DFT results

When cubic perovskite SnTiO3 is calculated with GGA-PBEsol, the density is 6.006 g/cm³, the mean distance to the nearest neighbour is 2.112 Å, the lattice constant a is 3.900 Å and the mean distance from the Sn site to its 12 nearest neighbours is 2.758 Å.
We ran r²SCAN on orthorhombic Ti2V2Si3Hf (space group Pmmm, orthorhombic) and found that its density is 6.470 g/cm³, its mean distance to the nearest neighbour is 2.585 Å, its lattice constant a is 3.527 Å, its lattice constant b is 4.197 Å, its lattice constant c is 7.982 Å and its mean distance from the Hf site to its 12 nearest neighbours is 2.855 Å.
When cubic Na3CoO3 (space group I-43m, cubic) (-1.5% uniaxial strain along [001]) is calculated with GGA-PBE, the density is 2.651 g/cm³, the mean distance to the nearest neighbour is 2.025 Å, the shortest distance from Co to its first shell of neighbours is 1.783 Å, the longest distance from Co to its first shell of neighbours is 1.787 Å and the mean transverse strain is 0.450 %.
When rhombohedral ScNaF4 (space group R-3m, rhombohedral) is calculated with GGA-PBE, the density is 3.145 g/cm³, the mean distance to the nearest neighbour is 2.151 Å, the lattice constant a is 3.775 Å and the mean distance from the Na site to its 8 nearest neighbours is 2.475 Å.
We ran GGA-PBE on triclinic Ti3WO8 (space group P1, triclinic) and found that its density is 6.238 g/cm³, its mean distance to the nearest neighbour is 1.974 Å, its lattice constant a is 4.905 Å, its lattice constant b is 4.927 Å, its lattice constant c is 5.117 Å and its mean distance from the Ti site to its 7 nearest neighbours is 2.058 Å.
We ran r2SCAN+rVV10 on CdSnSe2 (space group P4mm) and found that its density is 5.935 g/cm³, its mean distance to the nearest neighbour is 2.742 Å, its lattice constant a is 5.213 Å, its lattice constant c is 4.006 Å and its mean distance from the Se site to its 4 nearest neighbours is 2.800 Å.
We ran GGA-PBE on cubic cesium sodium indium chloride (Cs2NaInCl6) (space group Fm-3m, cubic) and found that its density is 3.296 g/cm³, its mean distance to the nearest neighbour is 2.831 Å, its lattice constant a is 10.75 Å and its mean distance from the In site to its 6 nearest neighbours is 2.555 Å. As measured, it has a = 10.536 Å (powder X-ray diffraction).
When tetragonal Ca2SnTiO6 (space group P4/mmm, tetragonal) is calculated with GGA-PBEsol, the density is 4.666 g/cm³, the mean distance to the nearest neighbour is 2.093 Å, the lattice constant a is 3.942 Å, the lattice constant c is 7.849 Å and the mean distance from the Ca site to its 12 nearest neighbours is 2.784 Å.